Computed values

BaPdSn2 in R-3m; HSE06; calculated electronic band gap: 0.00 eV
1T-CoTe₂; HSE06; calculated electronic band gap: 0.00 eV [experiment: CoTe2 (Pnnm): band gap 0 eV (a metal, no gap)]
marcasite FeS₂ in Pnnm, no. 58; B1WC; calculated electronic band gap: 2.23 eV
Al₂CuAg in I-4m2, no. 119; HSEsol; calculated electronic band gap: 0.00 eV
BiAu₂In in Pm, no. 6; MS1; calculated electronic band gap: 0.00 eV
BaHfSb2O8 in C2/m, on the lattice of BaHfAs2O8; LDA; calculated electronic band gap: 2.33 eV
Pt₃Hf₅ in P-4m2, no. 115, uniaxial [001] strain of +3%, laterally clamped; optPBE-vdW; calculated electronic band gap: 0.00 eV
HZnOF in Pnma, no. 62; HSE06; calculated electronic band gap: 4.76 eV [experiment: HZnOF (Pna21): optical gap 3.6 eV (298 K, direct transition assumed in Tauc analysis, UV-Vis Tauc plot)]
ZnCd2Te3 in Cmc21; GW (G₀W₀@r²SCAN); calculated electronic band gap: 1.90 eV
SnPbGe2Si8 in P1, +2.4% biaxial strain in the (010) plane, other dimensions held; MN15; calculated electronic band gap: 1.72 eV
MoNb₂TiN₄ in Pmm2, no. 25; HSE06; calculated electronic band gap: 0.00 eV
Ga4Te3Se in P3m1, +2.25% shear strain between [0001] and [11-20]; rVV10 (remark: doubtful: the gap is so narrow that the bands may be crossed or inverted); calculated electronic band gap: 0.13 eV
CuNiTe in F-43m, no. 216, -2% biaxial strain parallel to (001); LDA; calculated electronic band gap: 0.00 eV
ZrCdN₂ in R-3m, no. 166; r²SCAN; calculated electronic band gap: 2.03 eV
GaB₂P₂Sb in P3m1, no. 156, at 10 GPa; r²SCANh; calculated electronic band gap: 0.63 eV
AsNO in I2₁2₁2₁, no. 24; BEEF-vdW; calculated electronic band gap: 1.95 eV